Simulation summary

Calculations on AuGaAl (#216) (same cell size and shape as CuGaAl) with GGA-PBEsol yield a computed band gap Eg of 0.00 eV. With r²SCAN, we obtain for KAlGeO4 (P31c) a computed band gap Eg of 4.50 eV. As measured, GaAl3N4 (alloy, P63mc) has a band gap of 5.2 eV (film, doped, 295 K, photoluminescence). Calculations on GaAl3N4 (#8) (+1% equibiaxial strain in (001)) with HSE06@PBE yield a computed band gap Eg of 4.71 eV. With RPBE, we obtain for Cu3Au-type MnZn3 (AFM, alternating (110) planes) a computed band gap Eg of 0.00 eV. Calculations on Y2InN3 (#164) (-1% uniaxial deformation along [0001]) with GGA-PBE yield a computed band gap Eg of 0.75 eV. In experiments on unstrained Ta4AlC3 (β, P63/mmc), the band gap is 0 eV (metallic, no gap). Calculations on Ta4AlC3 MAX phase (-1.2% equibiaxial strain in (0001)) with r²SCAN yield a computed band gap Eg of 0.00 eV. Calculations on ZrVSi2 (Pmc21) (on the lattice of ZrTiSi2) with revTPSS yield a computed band gap Eg of 0.00 eV. Calculations on Tl3AsS3 (#160) (+2.25% shear deformation between [0001] and [11-20]) with GGA-PBE yield a computed band gap Eg of 0.76 eV.